Calculations on a (110)-oriented FeCu$_3$ surface (#123) (3.6 Å film) with DFT-LDA yield a calculated bandgap energy of 0.0 eV.
With GGA-PBE, we obtain for Y$_2$TaNbO$_8$ (#1) a hole conductivity effective mass (directional harmonic mean) of 1.895 m₀.
Calculations on a (11-20)-oriented PtCu surface (#187) (8.2 Å film) with optB88-vdW yield a work function φ of 5.2 eV.
Calculations on a 2D slab of 3R-MoSSe (#160) (2 layers) with PW91 yield a calculated minimum vertical band gap of 0.957 eV.
With GGA-PBE, we obtain for FeCo$_2$ (#164) a heat of formation of 0.0 eV atom⁻¹.
With GGA-PBE, we obtain for a sheet of MoSeTe (remark: doubtful) an electron affinity χ of 4.1 eV.
With r²SCAN+rVV10, we obtain for a 2D slab of graphite (carbon) (#194) (2 layers) (remark: doubtful) a work function φ of 4.3 eV. In experiments on C (graphene, P63/mmc), the work function is 4.34 eV (monolayer, film).
Calculations on W substituting for Zr (site 1 of 2) in HfZr2TiSi4 (Pm) (1 in 8) with r²SCAN+SOC (remark: doubtful: it includes the strain energy of another functional's geometry) yield an energy of substitution of 2.2 eV.